| Compound | Symmetry | Case | Method | Remark | Result | measured |
|---|---|---|---|---|---|---|
| Ga2Al2SnO8 | C2/m | - | LDA | - | calculated widest DOS gap near the Fermi level EF 2.950 eV; calculated gap between the highest occupied and lowest unoccupied levels 2.950 eV | - |
| SnTiS2Se2 | P3m1, no. 156 | neutral S antisite on the Sn site (S_Sn), 24-atom supercell | HSE06 | - | calculated widest DOS gap near the Fermi level EF 0.886 eV; calculated gap between the highest occupied and lowest unoccupied levels 0.886 eV | - |
| ordered Mg0.5Cd0.5S | P3m1, no. 156 | - | HSE06@PBE | - | calculated widest DOS gap near the Fermi level EF 2.915 eV; calculated gap between the highest occupied and lowest unoccupied levels 2.915 eV | - |
| ordered Sn1.5Si1.5N4 | P-6, no. 174 | neutral N vacancy (V_N) (next to 1 Si), 28-atom supercell | r2SCAN | doubtful: the moment doesn't fit the electron count, so bands are partly filled on this k-mesh | calculated widest DOS gap near the Fermi level EF 1.300 eV; calculated gap between the highest occupied and lowest unoccupied levels 0.000 eV | - |
| ordered W0.25Mo0.75Se0.5Te1.5 | Pmm2, no. 25 | - | HSE06@PBE | - | calculated widest DOS gap near the Fermi level EF 1.055 eV; calculated gap between the highest occupied and lowest unoccupied levels 1.055 eV | - |
| WSeS | P-6m2, no. 187 | - | PBE0 | - | calculated widest DOS gap near the Fermi level EF 1.722 eV; calculated gap between the highest occupied and lowest unoccupied levels 1.722 eV | WSeS (P3m1): optical gap 1.84 eV (film, 1 layer, photoluminescence band centre) |
| ordered Cd0.5Zn0.5S | P6_3mc, no. 186 | neutral interstitial S (S_i), 32-atom supercell | PBE | - | calculated widest DOS gap near the Fermi level EF 0.867 eV; calculated gap between the highest occupied and lowest unoccupied levels 0.867 eV | - |
| In2GeSiO7 | Cm | - | PBEsol | - | calculated widest DOS gap near the Fermi level EF 2.466 eV; calculated gap between the highest occupied and lowest unoccupied levels 2.466 eV | - |
| BiSbSeTe2 | - | ultrathin sheet | PBEsol | - | calculated widest DOS gap near the Fermi level EF 0.666 eV; calculated gap between the highest occupied and lowest unoccupied levels 0.666 eV | - |
| SnZrBa3O7 | I4mm, no. 107 | neutral Ba vacancy (V_Ba) (site 1 of 3), 24-atom supercell | revPBE | - | calculated widest DOS gap near the Fermi level EF 2.721 eV; calculated gap between the highest occupied and lowest unoccupied levels 0.000 eV | - |
| ordered LiZnAs0.75P0.25 | P-43m, no. 215 | Cd incorporated on the Zn sublattice (Cd_Zn), sublattice concentration 1/8 | HSE06@PBE | - | calculated widest DOS gap near the Fermi level EF 1.633 eV; calculated gap between the highest occupied and lowest unoccupied levels 1.633 eV | - |
| Si2GeN4 | P1, no. 1 | neutral N vacancy (V_N) (site 8 of 16), 28-atom supercell | HSE06@PBE | - | calculated widest DOS gap near the Fermi level EF 2.233 eV; calculated gap between the highest occupied and lowest unoccupied levels 1.327 eV; M_tot per cell 1 μ_B; maximum atom-resolved spin moment 0.158 μ_B | - |
| rock-salt LiCl | - | Ag incorporated on the Li sublattice (Ag_Li), sublattice concentration 1/27 | LDA | - | calculated widest DOS gap near the Fermi level EF 4.177 eV; calculated gap between the highest occupied and lowest unoccupied levels 4.177 eV | undoped LiCl (NaCl structure, Fm-3m): band gap 9.4 eV |
| ordered Sc0.6In0.4N | C2/m, no. 12 | - | HSE06 | - | calculated widest DOS gap near the Fermi level EF 2.310 eV; calculated gap between the highest occupied and lowest unoccupied levels 2.310 eV | - |
| defect chalcopyrite Ga2HgSe4 | I-4, no. 82 | neutral Se antisite on the Hg site (Se_Hg), 35-atom supercell | HSE06@PBE | - | calculated widest DOS gap near the Fermi level EF 1.827 eV; calculated gap between the highest occupied and lowest unoccupied levels 1.827 eV | undoped Ga2HgSe4 (defect chalcopyrite, I-4): band gap 1.95 eV (298 K) |
| ScSnSe2I | I-4m2 | Al substituting for Sn, 1 in 5 | PBE | - | calculated widest DOS gap near the Fermi level EF 0.625 eV; calculated gap between the highest occupied and lowest unoccupied levels 0.000 eV | - |